Simulation summary

L1₂-ordered AgPt3 was studied in DFT-PBE, where its volume equals 16.0 Å³ per atom. Measurements on it find a volume of 14.83 Å³/atom (diffraction).
simple cubic Bi [Pm-3m] was studied in DFT-PBE, where its volume equals 35.0 Å³ per atom. When Bi (R-3m) is measured, the volume is 35.38 Å³/atom (diffraction).
Within PBE+U, NiLi6B4O10 [P-1] is found to have a lattice constant a of 3.273 Å, a lattice constant b of 6.690 Å and a lattice constant c of 9.309 Å.
Within DFT-PBEsol, Nb3Ta3Si4 [Amm2] (+1.6% biaxial strain in the (001) plane) is found to have a density of states within about 0.2 eV of the Fermi level of 0.642 states/eV per atom.
LaAlGa2O6 [R3] was studied in DFT-r2SCAN, where its hole mass (harmonic mean over directions) equals 1.931 m_e.
CdMgGe2O6 [Pmn21] (on the lattice of MgCdSn2O6) was studied in DFT-PBE, where its calculated smallest direct gap equals 0.593 eV.
Within DFT-PBE, Sn4Ge3 [C2/m] is found to have a lattice constant a of 13.54 Å, a lattice constant b of 4.360 Å, a lattice constant c of 6.716 Å, a density of 6.407 g/cm³, a mean distance to the nearest neighbour of 2.920 Å and a β of the conventional cell of 115.2 °.
Within GFN1-xTB (tight binding), a two-dimensional crystal of ReMo3S8 is found to have a density of states within about 0.2 eV of the Fermi level of 0.297 states/eV per atom.
Within SevenNet-0 (machine-learned potential), hcp Ru (at 10 GPa) is found to have a volume of 13.5 Å³ per atom. In the lab, Ru (P63/mmc) at ambient pressure shows a volume of 13.57 Å³/atom (diffraction).
InMnNi2 [Fm-3m] (-2.4% biaxial strain in the (001) plane) was studied in PET-OMat-S (machine-learned potential), where its volume equals 13.8 Å³ per atom. Experiment gives unstrained InMnNi2 (Fm-3m) a volume of 13.96 Å³/atom (diffraction).
A two-dimensional crystal of MoTaS4 was studied in optB86b-vdW, where its density of states within about 0.2 eV of the Fermi level equals 0.452 states/eV per atom.
Within PET-OMat-S (machine-learned potential), hcp Zn [P63/mmc] (remark: doubtful: it relaxed to a cell whose proportions differ from the given one's by over 8%) is found to have an elastic constant C44 of 24.42 GPa, a Poisson's ratio (Hill average) of 0.378, a longitudinal speed of sound in a polycrystal of 3.482 km/s, a transverse speed of sound in a polycrystal of 1.543 km/s and an elastic Debye temperature of 210.0 K. Experimentally, it has a C44 of 38 GPa (hexagonal, single crystal, 298 K, adiabatic), a Poisson's ratio of 0.25 (rolled), a longitudinal speed of sound of 4200 m/s (typical value), a transverse speed of sound of 2.41 km/s (polycrystal, 293 K) and a Debye temperature of 240 K (calorimetric, average over temperature range).
Li2TeO4 [Cmcm] was studied in MACE-MPA-0 (machine-learned potential) (remark: without LO-TO splitting), where its top optical phonon equals 748 cm⁻¹.
Within DFT (LDA), PbSi4C5 [R3m] is found to have a mean electron mass of 0.37 electron masses.
SnSi2O6 [C2] was studied in DFT-PBEsol, where its density equals 3.532 g/cm³, its mean distance to the nearest neighbour equals 1.662 Å, its lattice constant a equals 9.199 Å, its lattice constant b equals 4.869 Å, its lattice constant c equals 5.686 Å and its β of the conventional cell equals 90.69 °.
Within MACE-MPA-0 (machine-learned potential), AlInO3 [R3c] is found to have an energy of formation of -2.39 eV per atom.
Within DFT-PBEsol, Al3ScO6 [R3] is found to have a density of 3.986 g/cm³, a mean distance to the nearest neighbour of 1.888 Å, a lattice constant a of 4.921 Å, a lattice constant c of 13.22 Å and a mean distance from the Al site to its 6 nearest neighbours of 1.930 Å.
Rh5Y6Gd2B12 [C2/m] was studied in PBE+U, where its energy of formation equals -0.45 eV per atom.
Within PET-OMat-S (machine-learned potential), IrCoPt2Si4 [Pm] is found to have an energy of formation of -0.65 eV per atom.
SnGe3S4 [Pm] (+0.5% uniaxial strain along [100]) was studied in DFT (LDA) (remark: doubtful: the gap is so narrow that the bands may be crossed or inverted), where its calculated smallest direct gap equals 0.091 eV. As measured, Ge0.75Sn0.25S (Pnma) has a smallest direct gap of 1.43 eV (nanostructure, diffuse reflectance).
cubic Laves phase Ir2Sr (-3.6% uniaxial strain along [111]) was studied in SCAN (remark: doubtful: the average over energy may be far from the value at the Fermi level itself, and can even change the other way), where its density of states within about 0.2 eV of the Fermi level equals 1.049 states/eV per atom.
Within DFT (LDA), Mo3TaS8 [P-6m2] is found to have a density of states within about 0.4 eV of the Fermi level of 0.186 states/eV per atom.
Within DFT-PBE, 2H-InAgO2 (-2% biaxial strain in the (0001) plane) is found to have an energy relative to the unstrained cell of 7.592 meV/atom and a mean in-plane stress, positive in tension of -3.905 GPa.
Within vdW-DF-cx, AlNi2PtCu4 [R-3m] is found to have a density of states within about 0.2 eV of the Fermi level of 0.508 states/eV per atom.
Within DFT (LDA), a sheet of SnSe (+2% biaxial strain in its plane) (remark: doubtful: the k-points may have missed a band edge, or a crossing of bands) is found to have an electron affinity of 3.81 eV.
PbSnSe2 [R-3m] was studied in DFT-r2SCAN, where its volume equals 28.2 Å³ per atom.
Within DFT (LDA), In2BP3 [P3m1] is found to have an energy of formation of 0.10 eV per atom.
Within DFT (LDA), AlGaIn6N8 [P3m1] is found to have a lattice constant a of 6.809 Å, a lattice constant c of 5.526 Å, a density of 6.718 g/cm³, a mean distance to the nearest neighbour of 1.991 Å, a shortest distance from Al to its first shell of neighbours of 1.876 Å and a longest distance from Al to its first shell of neighbours of 1.908 Å.
Nb2CN [P3m1] (+3.6% uniaxial strain along [1-100]) was studied in PW91, where its density of states within about 0.2 eV of the Fermi level equals 0.638 states/eV per atom and its mean Fermi velocity equals 3.914 10⁵ m/s.
Within DFT-PBE, a sheet of Sr2CuO2I2 (-1% biaxial strain in its plane) is found to have a work function of 6.06 eV.
berthierite (FeSb2S4) [Pnma] was studied in PET-OMat-S (machine-learned potential), where its volume equals 20.4 Å³ per atom. Experimentally, FeSb2S4 (Pnma) has a volume of 21.77 Å³/atom (diffraction).
monoclinic VAg3O4 (+3% biaxial strain in the (001) plane, other dimensions held) was studied in DFT-PBE, where its hole mass (harmonic mean over directions) equals 1.328 m_e, its energy relative to the unstrained cell equals 9.559 meV/atom and its mean in-plane stress, positive in tension equals 2.934 GPa.